DFT results

formula	symmetry	case	method	remark	result	experimental value
AgIn₅	P4/mmm	(110)-oriented surface, 4.6 Å thick layer	r²SCAN	-	work function 4.13 eV	-
Sr₂PdGa₁₀	I4/mmm	Ba substitutional on Sr, on 1 of 4 sublattice sites	HSE06	-	substitution energy -0.15 eV	-
Sr₄N₂HBr	R-3m	neutral Sr vacancy (3-fold site), 32-atom supercell, referenced to the pure elements	r²SCAN	-	formation energy 4.39 eV	-
ZnV2O6	Amm2	(110) surface, 3.7 Å film	HISS	-	theoretical band gap 4.96 eV	bulk ZnV2O6 (C2/m): band gap 2.09 eV (powder, diffuse reflectance)
ZnSnAsSb	Cc	In substitutional on Sn, on 1 of 8 sublattice sites	optB86b-vdW	doubtful: it includes the strain energy of another functional's geometry	substitution energy 0.13 eV	-
K₂CuO₂	-	slab cut parallel to the (110) plane, ~11 Å thick, indexed on the ordered crystal's axes, outermost Cu replaced by Ni	LDA	doubtful: the run may have ended in a false, metastable or unconverged electronic or spin state	work function 3.82 eV	-
Sr₂CN₂F₂	P-3m1	(11-20)-oriented surface, 6.0 Å thick layer	HSE06	-	surface energy 0.57 J/m²	-
InGa7P8	Amm2	As substituting for P (site 3 of 4), 1 in 16	HSE06	-	theoretical widest gap near the Fermi level 2.172 eV; theoretical gap between filled and empty levels 2.172 eV	-
C54 TiSi₂	-	Re substitutional on Si, on 1 of 24 sublattice sites	r²SCAN	-	lattice constant a 4.788 Å; lattice constant b 8.214 Å; lattice constant c 8.580 Å; mean distance from the doped site to its 10 nearest neighbours 2.665 Å; change in volume per atom 0.729 %	-
Sc₄PtNi₃	R-3m	-	MACE-MPA-0 (machine-learned potential)	-	volume 16.5 Å³ per atom	-
Ti₂InAl	P4/mmm	(110)-oriented surface, 6.1 Å thick layer	PBEsol	-	work function 4.15 eV	-
Pd₁₅AuSn₄	P4/mmm	neutral Pd vacancy (site 1 of 6), 40-atom supercell, referenced to the pure elements	r²SCAN	-	formation energy 1.14 eV	-
Ti12AgZn3	P4/mmm	Au substituting for Zn (site 2 of 2), 1 in 6	r2SCAN+SOC	doubtful: it includes the strain energy of another functional's geometry	substitution energy -0.69 eV	-
InAlS2	C2/m	(110) surface, 5.1 Å film	r²SCAN	-	ionization energy 5.64 eV	-
Sc8CS4	R-3m	neutral S vacancy (site 2 of 2), 26-atom cell, from the pure elements	HSE06	doubtful: it includes the strain energy of another functional's geometry	formation energy 4.77 eV	-
Rh₃Ni	I4/mmm	-	r²SCAN	-	density of states within about 0.4 eV of the Fermi level 1.205 states/eV per atom; spin polarisation near the Fermi level -16.22 %; largest spin moment on one atom 0.934 μB	-